C14H18Ag2I4N2 (P-1): theory against experiment

Volume. Calculations give 13.1 Å³/atom with r2SCAN+rVV10. Experiment gives 13.71 Å³/atom (298 K, diffraction).